Computed values

CdSnPSb (R3m); PBE+D3(BJ); elastic stiffness coefficient c44 10.67 GPa
SnGe (tin germanide) (P3m1); PET-OMAD-S (machine-learned potential); elastic stiffness coefficient c44 19.76 GPa; isotropic Poisson ratio (VRH) 0.297; empirically estimated Vickers hardness 3.456 GPa; polycrystalline P-wave velocity 3.780 km/s; polycrystalline transverse sound velocity 2.031 km/s; Debye characteristic temperature from elastic data 220.7 K
Pd4GeSi (P-6); PET-OMAD-S (machine-learned potential); elastic stiffness coefficient c44 75.76 GPa
CuCdO2 (copper cadmium oxide) (P3m1); MACE-MPA-0 (machine-learned potential); elastic stiffness coefficient c44 8.94 GPa; isotropic Poisson ratio (VRH) 0.428; polycrystalline P-wave velocity 4.372 km/s; polycrystalline transverse sound velocity 1.553 km/s; Debye characteristic temperature from elastic data 216.9 K
Cs2HgS2O6 (R-3m); MACE-MPA-0+D3(BJ) (machine-learned potential); elastic stiffness coefficient c44 7.93 GPa; isotropic Poisson ratio (VRH) 0.409; polycrystalline P-wave velocity 3.040 km/s; polycrystalline transverse sound velocity 1.195 km/s; Debye characteristic temperature from elastic data 151.9 K
PbGeSi6 (P3m1); PET-MAD-S 1.6 (machine-learned potential); elastic stiffness coefficient c44 35.02 GPa
ZrNb2H4 (zirconium niobium hydride) (I41/a); MACE-MPA-0 (machine-learned potential); elastic stiffness coefficient c44 65.33 GPa
Sr2NiVO6 (strontium nickel vanadium oxide) (P4/mmm); PET-OMat-S (machine-learned potential); elastic stiffness coefficient c44 83.57 GPa; isotropic Poisson ratio (VRH) 0.244; polycrystalline P-wave velocity 6.676 km/s; polycrystalline transverse sound velocity 3.885 km/s; Debye characteristic temperature from elastic data 562.1 K
Zr5C2N3 (I4/mmm); MACE-MPA-0 (machine-learned potential); elastic stiffness coefficient c44 145.6 GPa
InCuGa2O4 (indium copper gallium oxide) (P-6m2); SevenNet-l3i5+D3(BJ) (machine-learned potential); elastic stiffness coefficient c44 20.30 GPa; isotropic Poisson ratio (VRH) 0.315; polycrystalline P-wave velocity 5.363 km/s; polycrystalline transverse sound velocity 2.788 km/s; Debye characteristic temperature from elastic data 405.7 K
RbCa4AsO3 (P-6m2); MACE-MPA-0 (machine-learned potential); elastic stiffness coefficient c44 6.82 GPa; isotropic Poisson ratio (VRH) 0.331; polycrystalline P-wave velocity 4.234 km/s; polycrystalline transverse sound velocity 2.129 km/s; Debye characteristic temperature from elastic data 243.3 K
intermetallic CoNi2Pd (I-4m2); EAM (force field); elastic stiffness coefficient c44 86.39 GPa; isotropic Poisson ratio (VRH) 0.341; polycrystalline P-wave velocity 4.937 km/s; polycrystalline transverse sound velocity 2.423 km/s; Debye characteristic temperature from elastic data 352.8 K
NaHgSc2Te4 (sodium mercury scandium telluride) (P4/mmm); PET-OMAD-S (machine-learned potential); elastic stiffness coefficient c44 13.64 GPa; isotropic Poisson ratio (VRH) 0.320; polycrystalline P-wave velocity 3.624 km/s; polycrystalline transverse sound velocity 1.865 km/s; Debye characteristic temperature from elastic data 208.8 K
FeZn3Ni3Ge (iron zinc nickel germanide) (P4mm); MACE-MPA-0 (machine-learned potential); elastic stiffness coefficient c44 52.06 GPa
Zr3Ge3N8 (R-3m); DFT-PBE; elastic stiffness coefficient c44 82.86 GPa; isotropic Poisson ratio (VRH) 0.277; polycrystalline P-wave velocity 7.394 km/s; polycrystalline transverse sound velocity 4.109 km/s; Debye characteristic temperature from elastic data 591.7 K
Mg2Cd4S3Se3 (P3m1); PET-MAD-S 1.6 (machine-learned potential); elastic stiffness coefficient c44 14.42 GPa; isotropic Poisson ratio (VRH) 0.361; polycrystalline P-wave velocity 4.159 km/s; polycrystalline transverse sound velocity 1.937 km/s; Debye characteristic temperature from elastic data 218.7 K
Ca3BPO3 (P63/mmc); SevenNet-0 (machine-learned potential); elastic stiffness coefficient c44 31.13 GPa; isotropic Poisson ratio (VRH) 0.243; polycrystalline P-wave velocity 6.373 km/s; polycrystalline transverse sound velocity 3.711 km/s; Debye characteristic temperature from elastic data 479.1 K
ZnHgSeTe (P3m1); PET-MAD-S 1.6 (machine-learned potential); elastic stiffness coefficient c44 16.46 GPa; isotropic Poisson ratio (VRH) 0.318; polycrystalline P-wave velocity 3.287 km/s; polycrystalline transverse sound velocity 1.697 km/s; Debye characteristic temperature from elastic data 184.1 K
CsRbAu2 (P4/mmm); PET-OMat-S (machine-learned potential); elastic stiffness coefficient c44 6.61 GPa
MgCd2ZnO4 (P3m1); MACE-MPA-0+D3(BJ) (machine-learned potential); elastic stiffness coefficient c44 15.31 GPa
rocksalt InAs (Fm-3m); PBE+D3(BJ); elastic stiffness coefficient c44 15.99 GPa; isotropic Poisson ratio (VRH) 0.320; polycrystalline P-wave velocity 3.962 km/s; polycrystalline transverse sound velocity 2.037 km/s; Debye characteristic temperature from elastic data 239.1 K [measured: InAs (F-43m): Poisson's ratio 0.3, longitudinal speed of sound 4.35 km/s, transverse speed of sound 2.35 km/s, Debye temperature 262 K]
rock-salt ZrN (Fm-3m); DFT-PBE; elastic stiffness coefficient c44 121.6 GPa; isotropic Poisson ratio (VRH) 0.249; polycrystalline P-wave velocity 7.956 km/s; polycrystalline transverse sound velocity 4.596 km/s; Debye characteristic temperature from elastic data 661.6 K [measured: C44 138 GPa (rock salt), Poisson's ratio 0.25, Debye temperature 515 K (calorimetric, heat capacity)]
In3GaAlAs5 (indium gallium aluminum arsenide) (R3m); MACE-MPA-0+D3(BJ) (machine-learned potential); elastic stiffness coefficient c44 19.85 GPa; isotropic Poisson ratio (VRH) 0.334; empirically estimated Vickers hardness 3.474 GPa; polycrystalline P-wave velocity 4.224 km/s; polycrystalline transverse sound velocity 2.111 km/s; Debye characteristic temperature from elastic data 237.3 K
InAlPSb (P3m1); MACE-MPA-0 (machine-learned potential); elastic stiffness coefficient c44 22.33 GPa; isotropic Poisson ratio (VRH) 0.310; empirically estimated Vickers hardness 3.833 GPa; polycrystalline P-wave velocity 4.607 km/s; polycrystalline transverse sound velocity 2.416 km/s; Debye characteristic temperature from elastic data 264.6 K
Cr2Pt2SnSb (chromium platinum tin antimonide) (R3m); PET-OMat-S (machine-learned potential) (remark: not the ground state); elastic stiffness coefficient c44 25.49 GPa
K5AgTe3 (potassium silver telluride) (P-62m); SevenNet-l3i5 (machine-learned potential); elastic stiffness coefficient c44 1.92 GPa; isotropic Poisson ratio (VRH) 0.291; polycrystalline P-wave velocity 2.069 km/s; polycrystalline transverse sound velocity 1.124 km/s; Debye characteristic temperature from elastic data 104.2 K
ScBiIn2O6 (scandium bismuth indium oxide) (P-3m1); MACE-MPA-0 (machine-learned potential); elastic stiffness coefficient c44 59.86 GPa; isotropic Poisson ratio (VRH) 0.349; polycrystalline P-wave velocity 5.507 km/s; polycrystalline transverse sound velocity 2.652 km/s; Debye characteristic temperature from elastic data 364.3 K
Ga2AlSb3 (gallium aluminum antimonide) (P3m1); PET-OMAD-S+D3(BJ) (machine-learned potential); elastic stiffness coefficient c44 23.38 GPa
ScSb5O12 (R-3m); MACE-MPA-0 (machine-learned potential); elastic stiffness coefficient c44 20.11 GPa; isotropic Poisson ratio (VRH) 0.355; polycrystalline P-wave velocity 5.093 km/s; polycrystalline transverse sound velocity 2.418 km/s; Debye characteristic temperature from elastic data 337.9 K
intermetallic Pt2Hg3Sn (R3m); PET-MAD-S 1.6 (machine-learned potential); elastic stiffness coefficient c44 11.08 GPa
Cs2FCl (R-3m); SevenNet-0 (machine-learned potential); elastic stiffness coefficient c44 8.32 GPa; isotropic Poisson ratio (VRH) 0.319; polycrystalline P-wave velocity 2.635 km/s; polycrystalline transverse sound velocity 1.357 km/s; Debye characteristic temperature from elastic data 137.6 K
Sc2YN3 (scandium yttrium nitride) (P-3m1); SevenNet-0 (machine-learned potential); elastic stiffness coefficient c44 105.2 GPa